tungsten molybdenum telluride WMo3Te8 [P-6m2, no. 187], +2% axial strain in the [0001] direction | HSE06@PBE | theoretical band gap: 1.13 eV
ZnCo6GeC2 [P4/mmm, no. 123], biaxially strained by -1.6% in the (001) plane | PET-OMAD-S (machine-learned potential) | volume: 9.8 Å³/atom
AgBF4 [Cmcm, no. 63] | RPBE | theoretical band gap: 3.33 eV
AgPO3 [Fd-3m] | PBEsol | shear modulus (Hill average): 89.76 GPa | Young's modulus (Hill average): 237.6 GPa | elastic constant C11: 318.9 GPa | elastic constant C12: 177.0 GPa | elastic constant C44: 105.1 GPa
Sn2S3Se, 2D sheet | r²SCAN (remark: doubtful) | electron affinity: 5.11 eV
iridium platinum silicide IrPtSi2 [P21/m, no. 11], biaxially strained by -2.4% in the (001) plane | PBE | longest distance from Si to its first shell of neighbours: 2.680 Å | strain normal to the (001) plane: 2.120 %
lead titanium tin oxide Pb2TiSnO6 [P4/mmm, no. 123] | revPBE (remark: doubtful: it includes the strain energy of another functional's geometry) | formation energy: -1.62 eV/atom
K2AgVTe4 [Fddd] | AM05 | formation energy: -0.53 eV/atom
chalcopyrite AgInS2 [I-42d] | HSE06 | theoretical smallest direct gap: 1.367 eV; vs experiment: band gap = 1.9 eV (chalcopyrite)
zirconium hafnium molybdenum silicide ZrHfMo2Si4 [Pmm2, no. 25] | r²SCAN | density of states within about 0.2 eV of the Fermi level: 0.531 states/eV per atom
GaInAsSb [Pmm2, no. 25], biaxially strained by -1.6% in the (100) plane | PBEsol | energy relative to the unstrained cell: 5.123 meV/atom | mean in-plane stress, positive in tension: -1.746 GPa
BaCdOS [R3m] | PBE | formation energy: -1.44 eV/atom
intermetallic SrMg2Tl [P4/mmm, no. 123] | PBEsol | density of states within about 0.2 eV of the Fermi level: 0.544 states/eV per atom | mean Fermi velocity: 6.395 10⁵ m/s
lanthanum ruthenium silicide LaRu3Si2 [P6/mmm, no. 191], +1.5% axial strain in the [0001] direction | r²SCAN+SOC (remark: doubtful: it relaxed to a cell whose proportions differ from the given one's by over 8%) | density of states within about 0.2 eV of the Fermi level: 0.402 states/eV per atom | energy relative to the unstrained cell: 2.825 meV/atom | uniaxial stress, positive in tension: 3.005 GPa
tin iodide SnI2, 2D sheet | MS2 | mean electron effective mass: 0.28 m_e
VMn4CdO8 [C2] | r²SCAN | net magnetic moment: 0.00 μB/atom
WSnSi [Cm] | PBEsol | volume: 16.3 Å³/atom
rutile VO2 [P42/mnm, no. 136], +1% axial strain in the [001] direction | PBEsol | mean transverse strain: -0.286 %
thallium aluminum fluoride TlAlF4 [P4/mmm, no. 123], +3% axial strain in the [001] direction | RPBE | energy relative to the unstrained cell: 2.620 meV/atom | uniaxial stress, positive in tension: 1.773 GPa
intermetallic Ni5Zn4Sn [P4/mmm, no. 123] | PBE | density of states within about 0.2 eV of the Fermi level: 0.527 states/eV per atom
TiZrCaPbO6 [F-43m, no. 216] | MACE-MPA-0 (machine-learned potential) | formation energy: -2.86 eV/atom
Ag2Al2SeS3 [C2], +3% biaxial strain in the (001) plane, other dimensions held | PBEsol | mean electron effective mass: 0.18 m_e
intermetallic LuMo3Fe5Ni4 [Cm, no. 8] | PBE | net magnetic moment: 0.00 μB/atom
lithium fluoride LiF, biaxially strained by +0.5% in the (001) plane | HSE06@PBE | theoretical band gap: 10.98 eV; vs experiment: unstrained LiF (Fm-3m): band gap = 14.2 eV (bulk)
gallium aluminum nitride Ga2AlN3 [Immm, no. 71], +1% axial strain in the [001] direction | HSE06@PBE | theoretical band gap: 2.47 eV; vs experiment: Ga2AlN3 (alloy, P63mc): band gap = 4.09 eV (film, photoluminescence peak)
AlIn3As2P2 [Amm2, no. 38] | r²SCANh | theoretical band gap: 1.33 eV
NiHfO3 [R-3], spins ferromagnetic | PBE | lattice constant a: 5.331 Å | lattice constant c: 13.95 Å | density: 8.273 g/cm³ | mean distance to the nearest neighbour: 2.047 Å
ScGeSbTe4 [I-4m2, no. 119], biaxially strained by +0.75% in the (001) plane | PET-OMAD-S (machine-learned potential) | energy relative to the unstrained cell: 1.359 meV/atom | mean in-plane stress, positive in tension: 0.974 GPa
PtCoOSe [R3m] | vdW-DF-C09 | volume: 13.7 Å³/atom
lithium copper zirconium antimonide LiCuZr4Sb6 [I-42m, no. 121], -1% axial strain in the [110] direction | vdW-DF-cx | density of states within about 0.4 eV of the Fermi level: 0.553 states/eV per atom | uniaxial stress, positive in tension: -0.721 GPa
orthorhombic GeS | B3LYP | theoretical smallest direct gap: 2.395 eV; vs experiment: smallest direct gap = 1.6 eV (single crystal, room-temperature absorption)
hafnium nickel silicide HfNi2Si2 [I4/mmm, no. 139], -2% axial strain in the [001] direction | r²SCAN | theoretical band gap: 0.00 eV